Computed values

When Be1 Cd1 S2 [I-42d] is calculated with HSE06+D3, the enthalpy of formation is -0.95 eV atom⁻¹.

When Co13 Nd2 Ru4 [R3m] is calculated with r²SCAN, the enthalpy of formation is 0.06 eV atom⁻¹.

We ran r²SCAN on F5 K1 Pb1 [C2/c] and found that its enthalpy of formation is -2.42 eV atom⁻¹.

We ran r²SCAN on La2Fe2Si2C [C2/m] and found that its enthalpy of formation is -0.51 eV atom⁻¹.

We ran r²SCAN on Al1 Ti2 Zn2 [Cmmm] and found that its enthalpy of formation is -0.33 eV atom⁻¹.

We ran r2SCANh on zinc-blende GeSi [F-43m] and found that its enthalpy of formation is 0.01 eV atom⁻¹.

We ran r²SCAN on Co3 In7 [Im-3m] and found that its enthalpy of formation is 0.04 eV atom⁻¹.

We ran r²SCAN on Cu7 Ga1 [Fm-3m] and found that its enthalpy of formation is -0.05 eV atom⁻¹.

When Ba2Cu2S3 [C2/m] is calculated with r2SCAN+rVV10, the enthalpy of formation is -1.43 eV atom⁻¹.

When Ti3FeAs2 [Pmc21] is calculated with r²SCAN, the enthalpy of formation is -0.81 eV atom⁻¹.

When Ag2 Ti1 [P4/nmm] is calculated with r²SCAN, the enthalpy of formation is -0.03 eV atom⁻¹.

We ran r2SCAN+rVV10 on Sc5Se4 [I4/m] (no spin) and found that its enthalpy of formation is -1.57 eV atom⁻¹.

When Ba11 O23 W4 [P1] is calculated with r²SCAN, the enthalpy of formation is -2.94 eV atom⁻¹.

We ran r2SCAN+rVV10 on C6H8N4S [P2_1/c] and found that its enthalpy of formation is -0.11 eV atom⁻¹.

When Cd1 Hf1 O3 [R-3] is calculated with r²SCAN, the enthalpy of formation is -2.78 eV atom⁻¹.

When Br1 N1 Th1 [P4/nmm] is calculated with r2SCAN+rVV10, the enthalpy of formation is -2.27 eV atom⁻¹.

We ran r2SCAN+rVV10 on Ba1 Ge2 P2 [P4_2mc] and found that its enthalpy of formation is -0.64 eV atom⁻¹.

We ran r2SCAN+D4 on Bi2 Se1 [P-3m1] and found that its enthalpy of formation is -0.24 eV atom⁻¹.

When Ba1 Ga1 Pt1 Sn2 [I4mm] is calculated with r2SCAN+rVV10, the enthalpy of formation is -0.77 eV atom⁻¹.

We ran r²SCAN on Al5 Ir1 [I4/mcm] and found that its enthalpy of formation is -0.49 eV atom⁻¹.

We ran r²SCAN on RuPt2 [Immm] and found that its enthalpy of formation is 0.02 eV atom⁻¹.

We ran r²SCAN on O2 Sr1 Zn1 [Pnma] and found that its enthalpy of formation is -2.33 eV atom⁻¹.

Experimentally, Sn3 Th5 (P63/mcm) has a formation enthalpy of -510.4 kJ/mol (298 K, direct synthesis calorimetry). When Sn3 Th5 [P6_3/mcm] is calculated with r2SCAN+rVV10, the enthalpy of formation is -0.57 eV atom⁻¹.

We ran r²SCAN on LaNbSi [P4/nmm] (no spin) and found that its enthalpy of formation is -0.59 eV atom⁻¹.